Task: estimate the HISS result for WNbC2 [Pmm2].
Answer: lowest optical phonon at the zone centre (negative if imaginary) 174.7 cm⁻¹

Task: estimate the PBEsol on HSE06 bands with spin–orbit coupling result for germanium carbide [R-3m] (-1.5% (10-10) biaxial strain).
Answer: electron mobility at 300 K (normal to the strained plane) 407.6 cm²/(V s)

Q: What does SCAN give for Ca3CuAl3Si2 [P-62m]?
A: The energy of formation is -0.45 eV/atom.

Task: estimate the MACE-MPA-0 (machine-learned potential) result for galena (lead monosulfide) [Fm-3m] (uniaxial [110] strain of +0.5%).
Answer: volume 27.3 Å³/atom
As measured, unstrained PbS (Fm-3m) has a volume of 26.15 Å³/atom (diffraction).

Task: estimate the PBEsol result for GeSi3 [P-4m2] (-0.75% biaxial strain in the (001) plane).
Answer: volume 20.4 Å³/atom

Task: estimate the HSE06 result for thallium bismuth disulfide [R3m].
Answer: volume 27.7 Å³/atom
As measured, TlBiS2 (R-3m) has a volume of 26.59 Å³/atom (295 K, diffraction).

Q: What does r2SCAN+rVV10 give for Si2Se [Cmcm] (at a pressure of 2 GPa)?
A: The computed band gap is 0.00 eV.

Q: What does PBEsol+U give for chromic fluoride [R-3c]?
A: The largest spin moment on one atom is 2.930 μB.
When it is measured, the ordered moment is 3 μB (rhombohedral VF3 type, for Cr, neutron diffraction).

Q: What does PBEsol give for Cd3Mg2SSe4 [R3m] (remark: doubtful)?
A: The mean electronic relative permittivity is 6.171 and the long-wavelength refractive index (mean over directions) is 2.484.

Task: estimate the r2SCAN+rVV10 result for Zn4TeS3 [Pm].
Answer: density 4.571 g/cm³, mean distance to the nearest neighbour 2.358 Å, lattice constant a 6.532 Å, lattice constant b 3.952 Å, lattice constant c 6.839 Å and β of the conventional cell 92.72 °

Task: estimate the PBEsol result for Ca2HfZrO6 [C2/m].
Answer: energy of formation -3.35 eV/atom

Q: What does mTASK give for zinc telluride (+0.75% (111) biaxial strain)?
A: The computed smallest direct gap is 2.537 eV.
Experiment gives unstrained ZnTe (F-43m) a band gap of 2.3 eV (bulk).

Task: estimate the LDA result for Cu2GaAlS4 [I-42m].
Answer: computed smallest direct gap 0.839 eV

Task: estimate the PBEsol result for rock-salt CsF [Fm-3m] (+0.8% uniaxial strain along [001]).
Answer: mean electron mass 0.40 m_e

Task: estimate the PBEsol+D3(BJ) result for LiC2O2 [C2/m].
Answer: volume 10.7 Å³/atom

Q: What does r2SCAN give for TiFeCuIn [F-43m] (remark: not the ground state; doubtful)?
A: The volume is 15.1 Å³/atom.